compound  space group  case  theory  remark  result  expt.
GeSi₃O₈  C2, No. 5  point defect V_Si× (site 2 of 2), 24-atom cell  DFT-LDA  -  calculated largest gap near EF 2.537 eV; calculated E_gap (HOMO-LUMO) 0.992 eV  -
In5AlP4As2  P3m1  neutral Al-on-In antisite (site 4 of 5), 36-atom cell  HSE06@PBE  -  calculated largest gap near EF 1.318 eV; calculated E_gap (HOMO-LUMO) 1.318 eV  -
ScInN2  Pmm2  C substituting for N (site 5 of 6), 8.33% C  PBE0  doubtful  calculated largest gap near EF 1.549 eV; net spin magnetization integrated over the cell 0.500 μB; largest local spin magnetic moment μ_spin 0.150 μB  -
Ge₂SbAsTe₅  P3m1, No. 156  point defect Sb_As×, 36-atom cell  HSE06@PBE  doubtful: the step to a band edge, which was taken from another method's bands, may not hold here  calculated largest gap near EF 0.328 eV; calculated E_gap (HOMO-LUMO) 0.328 eV  -
Sn₂GeSi₅  P-42m, No. 111  point defect Sn_Ge×, 32-atom cell  HSE06@PBE  -  calculated largest gap near EF 0.864 eV; calculated E_gap (HOMO-LUMO) 0.864 eV  -
β-Ge₃N₄  P6₃/m, No. 176  point defect Ga_Ge, 1 in 12  PBE+D3  doubtful: the moment doesn't fit the electron count, so bands are partly filled on this k-mesh  calculated largest gap near EF 1.754 eV; calculated E_gap (HOMO-LUMO) 0.000 eV  -
W₂SSe₃  P3m1, No. 156  -  GFN1-xTB (tight binding)  -  calculated largest gap near EF 1.400 eV; calculated E_gap (HOMO-LUMO) 1.400 eV  -
monoclinic ZrO2  P21/c  neutral O vacancy (3-fold site), 24-atom cell  DFT (PBE)  -  calculated largest gap near EF 2.844 eV; calculated E_gap (HOMO-LUMO) 0.645 eV  undoped ZrO2 (P21/c): band gap = 5.3 eV
Sn₂S₃Se  P-1, No. 2  point defect S_Sn× (site 3 of 3), 24-atom cell  HSE03  -  calculated largest gap near EF 1.215 eV; calculated E_gap (HOMO-LUMO) 1.215 eV  -
GaSe  -  ultrathin sheet, under -0.8% of biaxial strain in its plane  DFT (PBEsol)  -  calculated largest gap near EF 2.290 eV; calculated E_gap (HOMO-LUMO) 2.290 eV  -
CaCl2-type TiO₂  -  vanadium atom occupying a Ti lattice site, under -1.2% of biaxial strain in the (100) plane, 1 in 8  DFT (PBEsol)  -  calculated largest gap near EF 1.307 eV; calculated E_gap (HOMO-LUMO) 0.000 eV  undoped TiO2 (phase not stated): band gap = 3.0 eV (bulk)
Ge2Si  P3m1  -  r2SCAN meta-GGA  doubtful: the k-points may have missed a band edge, or a crossing of bands  calculated largest gap near EF 0.686 eV; calculated E_gap (HOMO-LUMO) 0.686 eV  -
ScAlN₂  C2/m, No. 12  point defect C_N (next to 3 Al and 3 Sc), 1 in 24  DFT (PBEsol)  -  calculated largest gap near EF 0.550 eV; calculated E_gap (HOMO-LUMO) 0.000 eV  -
fergusonite YNbO₄  C2/c, No. 15  -  HSE06+D3(BJ)-ATM  -  calculated largest gap near EF 5.241 eV; calculated E_gap (HOMO-LUMO) 5.241 eV  band gap = 4.55 eV (monoclinic fergusonite, powder, UV-vis diffuse reflectance)
In₂Ga₂S₃Se  P3m1, No. 156  -  PBE+D3(BJ)  -  calculated largest gap near EF 0.774 eV; calculated E_gap (HOMO-LUMO) 0.774 eV  -
MnS  R-3m, No. 166  point defect Cu_Mn, 1 in 14  DFT (PBEsol)  -  calculated largest gap near EF 0.203 eV; calculated E_gap (HOMO-LUMO) 0.000 eV  -
hexagonal perovskite CsMgCl₃  -  point defect V_Cs×, 30-atom cell  HSE03  -  calculated largest gap near EF 6.108 eV; calculated E_gap (HOMO-LUMO) 0.111 eV; net spin magnetization integrated over the cell 1 μB; largest local spin magnetic moment μ_spin 0.058 μB  undoped CsMgCl3 (P63/mmc): band gap = 8.5 eV
Si  C2/m, No. 12  point defect V_Si× (site 3 of 4), 48-atom cell  HSE06 hybrid DFT  doubtful: the step to a band edge, which was taken from another method's bands, may not hold here  calculated largest gap near EF 0.338 eV; calculated E_gap (HOMO-LUMO) 0.000 eV  undoped Si (diamond structure, Fd-3m): band gap = 1.1 eV (0 K)
WMo₃S₄Se₄  Cm, No. 8  point defect V_Se× (site 4 of 4), 24-atom cell  HSE06@PBE  -  calculated largest gap near EF 0.582 eV; calculated E_gap (HOMO-LUMO) 0.582 eV  -
GeSi₁₃  R3m, No. 160  point defect Al_Si (site 5 of 13), 1 in 39  r2SCAN meta-GGA  doubtful: the k-points may have missed a band edge, or a crossing of bands  calculated largest gap near EF 0.616 eV; calculated E_gap (HOMO-LUMO) 0.000 eV  -
vacancy-ordered double perovskite Rb₂PtCl₆  -  point defect Ba_Rb, 1 in 8  DFT (PBE)  -  calculated largest gap near EF 1.687 eV; calculated E_gap (HOMO-LUMO) 0.000 eV  -
Mg6S5Se  P3m1  As substituting for Se, 1 in 4  HSE06 hybrid DFT  doubtful  calculated largest gap near EF 2.115 eV; net spin magnetization integrated over the cell 1 μB; largest local spin magnetic moment μ_spin 0.353 μB  -
tohdite (HAl₅O₈)  -  point defect Sn_Al (site 2 of 3), 1 in 10  HSE06 hybrid DFT  -  calculated largest gap near EF 3.884 eV; calculated E_gap (HOMO-LUMO) 0.000 eV  -
MgZn3O4  P3m1  -  WC  -  calculated largest gap near EF 1.036 eV; calculated E_gap (HOMO-LUMO) 1.036 eV  Mg0.25Zn0.75O (alloy, wurtzite, P63mc): band gap = 3.8 eV (film, 300 K, optical absorption)